r²SCAN predicts that NiTeCl [P42/mmc] has a ρ of 5.39 g/cm^3, an energy relative to competing phases of 106 meV/atom, a cohesive energy per atom of 3.28 eV per atom and a density of states at the Fermi level of 0.36 per eV per atom. r2SCAN+rVV10 predicts that BaGdCuTe3 [Cmcm] has a largest local moment of 7.01 Bohr magnetons, a magnetization of 0.00 T and an E(lowest non-FM order) − E(FM) of -4715 meV per magnetic atom. HSEsol predicts that KZnSb [P-6m2] has a calculated E_g of 1.18 eV. r²SCAN gives RbB5C [I4/mmm] an atomic volume of 10.4 Å^3/atom. r2SCAN+rVV10 predicts that half-Heusler LiZnSb has an atomic volume of 20.1 Å^3/atom. GGA-PBEsol predicts that CsSn2Cl5 [I4/mcm] has a ρ of 3.84 g/cm^3. GGA-PBE predicts that Nb2IrB2 [P4/mnc] (no spin) has a ρ of 11.00 g/cm^3, a cohesive energy per atom of 7.44 eV per atom and a density of states at the Fermi level of 0.67 per eV per atom. GGA-PBE gives BaSm2PtO5 [P4/mbm] an atomic volume of 15.0 Å^3/atom. Measurements on it find a volume of 14.64 Å³/atom (diffraction). an independent-particle absorption spectrum (r2SCAN+rVV10, shifted to HSE06's gap) gives BaBiO2I [Cmcm] (gap: HSE06, wavelength: 589, thickness: 500) a calculated absorption onset relative to the band gap of 0.46 eV, a polarization-dependent absorption edge shift of 0.27 eV, a linear absorption coefficient at a wavelength of 589 nm of 0.00 per μm, a theoretical maximum solar cell efficiency for a film 500 nm thick of 0.0 %, an index of refraction at 589 nm of 2.19 and a birefringence at a wavelength of 589 nm of 0.112. r²SCAN gives K4SrU3O12 [Im-3m] a modulus of rigidity of 49 GPa and an E of 126 GPa. r²SCAN predicts that Cu2SiTe3 [C222] has an atomic volume of 25.9 Å^3/atom. r²SCAN gives LiInS2 [R-3m] a calculated E_g of 2.14 eV. In experiments on LiInS2 (Pna21), the band gap is 3.59 eV (298 K).